First-principles data

stannite Cu2MnSnS4 (No. 121), -1.5% axial strain in the [100] direction
functional: PBE
net spin moment: 0.61 Bohr magnetons per atom
experimental value: unstrained Cu2MnSnS4 (I-42m): saturation moment per atom = 0.5875 μB (in a saturating field, 1.4 K, vibrating-sample magnetometry)

CuFeSe2 (No. 156), -0.75% (0001) biaxial strain
functional: PBEsol
net spin moment: 0.91 Bohr magnetons per atom

NaFeSn2O6 (No. 15)
functional: r2SCAN
remark: not the ground state
net spin moment: 0.50 Bohr magnetons per atom

CrTiCN (No. 8), -1.5% (001) biaxial strain
functional: r2SCAN+rVV10
net spin moment: 0.00 Bohr magnetons per atom

MnFe7 (No. 65)
functional: WC
net spin moment: 1.98 Bohr magnetons per atom

trigonal FePO4, (11-20)-plane biaxial strain: -1.5%, cell clamped out of plane
functional: PBE0
remark: not the ground state
net spin moment: 0.83 Bohr magnetons per atom

CoPtPdZn (Pmm2), +2% biaxial strain in the (100) plane
functional: PBE
net spin moment: 0.59 Bohr magnetons per atom

BaNi2Ga9 (P6/mmm)
functional: PBE
net spin moment: 0.00 Bohr magnetons per atom